Calculated properties

Formula & Symmetry & System & Theory & Theoretical band-gap energy [eV] & experiment \\
\hline
Ge2SSe & P21/m & sheet, 4 layers & revPBE & 1.15 & bulk Ge2SSe (alloy, Pnma): band gap 1.28 eV (optical absorption) \\
tetragonal BaZnAsF (100) & No. 129 & 8.4 Å film & HSE06@PBE & 1.70 & - \\
orthorhombic NbMo2 (100) & No. 69 & 6.3 Å film & r2SCAN & 0.00 & - \\
monoclinic Ti2V2CN (100) & No. 12 & 10.2 Å film & r2SCAN & 0.00 & - \\
trigonal NbWMo (11-20) & No. 156 & 11.2 Å film & r2SCAN & 0.00 & - \\
Cd2SnO4 & - & (010) film, about 10 Å thick, with Mg for the outermost Cd & HSE06 & 2.83 & - \\
orthorhombic MnFePdNi (100) & No. 40 & 6.5 Å film & PBE & 0.00 & - \\
ordered Mo0.75W0.25PBr & - & isolated sheet & PW91 & 0.26 & - \\
trigonal AlIn2Ga9Se3S9 & No. 157 & - & r2SCANh & 2.29 & - \\
tetragonal Ga2AlSb3 (100) & No. 119 & 6.6 Å film & HSE06@PBE & 0.65 & - \\
rhombohedral HfNbCN (11-20) & No. 160 & 7.9 Å film & r2SCAN+rVV10 & 0.00 & - \\
WSSe & R3m & sheet, 2 layers & HSE06@PBE & 1.56 & WSSe (R3m): optical gap 1.84 eV (film, 1 layer, photoluminescence band centre) \\
rhombohedral SnBiSbTe4 & No. 160 & isolated sheet, 1 layer & rVV10 & 0.69 & - \\
rhombohedral ordered Al0.25Ga0.75As0.75P0.25 & No. 160 & - & PBE0@PBE & 2.51 & - \\
tetragonal Ti3CN2 (001) & No. 139 & 12.7 Å film & PBE & 0.00 & - \\
AlGa2N3 & Imm2 & - & HSE06@PBE & 3.80 & AlGa2N3 (alloy, P63mc): band gap 4.09 eV (film, photoluminescence peak) \\